Simulation summary

Crystal & Symmetry & Case & Theory & Remark & Volume [Å³ per atom] & lab value \\
\hline
scheelite-type ScVO$_4$ & I4$_1$/a & - & LDA & - & 9.9 & ScVO4 (I41/amd): volume = 11.79 Å³/atom (296 K, diffraction) \\
Ti-Rh-Co-Zn compound TiRhCoZn & F$\bar{4}$3m & at 20 gigapascals & r2SCAN & - & 11.9 & - \\
Mn$_4$HgSeTe$_4$ & I$\bar{4}$ & - & MACE-MPA-0 (machine-learned potential) & not the ground state & 32.1 & - \\
ZrCoNiZn & F-43m & +0.5% uniaxial strain along [111] & r2SCAN & - & 13.6 & - \\
C16 Zr$_2$Ni & I4/mcm & - & r2SCAN & - & 18.3 & volume = 18.32 Å³/atom (diffraction) \\
Y-Pd-Ag compound Y$_2$PdAg & Fm$\bar{3}$m & - & HSE06 & - & 22.8 & - \\
indium gallium aluminum phosphide InGa$_4$AlP$_6$ & P3m1 & - & r2SCAN & - & 21.2 & - \\
iron tin fluoride FeSnF$_6$ & R$\bar{3}$ & - & r2SCAN & - & 13.7 & volume = 14.09 Å³/atom (diffraction) \\